Calculated properties

PBE0@PBE gives a quartz-type germanium(IV) oxide(0001) slab (film thickness 9.6 Å) a calculated direct band gap of 6.103 eV. When bulk GeO2 (hexagonal, quartz type, P3121) is measured, the band gap is 6.6 eV. DFT (PBEsol) gives a zinc-blende tin monocarbide(110) slab (d$_{slab}$ = 8.9 Å, hydrogen termination) a calculated direct band gap of 1.816 eV. HSE06@PBE predicts that a (001) slab of zirconium orthogermanate (ZrGeO$_4$) (I4$_1$/a) (film thickness 10.5 Å) has a calculated direct band gap of 5.944 eV. hybrid DFT (HSE06) predicts that a sheet of Sb2O2BrI (P4mm) (2 layers) has a calculated direct band gap of 2.490 eV. PBE0@PBE predicts that a 2D sheet of gallium monosulfide (GaS) (R3m) (1-layer slab) has a calculated direct band gap of 4.325 eV. Experiment gives bulk GaS (P63/mmc) a smallest direct gap of 3.05 eV. HSE06@PBE predicts that a 2D sheet of indium(II) sulfide (InS) (C2/m) (thickness of 3 layers) has a calculated direct band gap of 2.552 eV. As measured, bulk InS (orthorhombic, Pnnm) has a smallest direct gap of 2.58 eV (single crystal, 10 K, optical absorption). PBE0@PBE predicts that the (110) surface of Ba2YTaO6 (Fm-3m) (6.0 Å film) has a calculated direct band gap of 4.345 eV. Measurements on bulk Ba2YTaO6 (Fm-3m) find a band gap of 4.6 eV (powder, diffuse reflectance). PBEsol+D3(BJ) predicts that a chalcopyrite copper gallium ditelluride(110) slab (I$\bar{4}$2d) (film thickness 8.5 Å) has a calculated direct band gap of 1.058 eV. Experimentally, bulk CuGaTe2 (chalcopyrite, I-42d) has a band gap of 1.2 eV (300 K). HSE06@PBE predicts that a Zn$_2$AsI(11$\bar{2}$0) slab (P3m1) (film thickness 6.2 Å) has a calculated direct band gap of 2.633 eV. HSE06@PBE gives a 2H-carborundum(10$\bar{1}$0) slab (d$_{slab}$ = 5.3 Å, hydrogen termination) a calculated direct band gap of 4.577 eV. Experimentally, bulk SiC (3C, F-43m) has a smallest direct gap of 6.0 eV (298 K). DFT (PBEsol) gives an AgSc$_2$NaO$_4$(010) slab (C2/m) (film thickness 4.8 Å) a calculated direct band gap of 1.609 eV. HSE06@PBE gives a 2D sheet of 2H-stannic sulfide (thickness of 3 layers) a calculated direct band gap of 2.524 eV. In the lab, bulk SnS2 (CdI2 type, P-3m1) shows a smallest direct gap of 2.88 eV (single crystal, forbidden direct transitions, optical absorption). DFT (PBE) predicts that a NaGeN(11$\bar{2}$0) slab (P6$_3$mc) (film thickness 9.3 Å) has a calculated direct band gap of 0.951 eV. HSE06@PBE predicts that a sheet of MoSTe (P63mc) (1 layer) has a calculated direct band gap of 2.099 eV. hybrid DFT (HSE06) gives a Hg$_2$CdSe$_3$(11$\bar{2}$0) slab (P3m1) (film thickness 8.7 Å) a calculated direct band gap of 1.554 eV. HSE03 predicts that In$_3$P$_2$As (I$\bar{4}$m2) has a calculated direct band gap of 0.713 eV.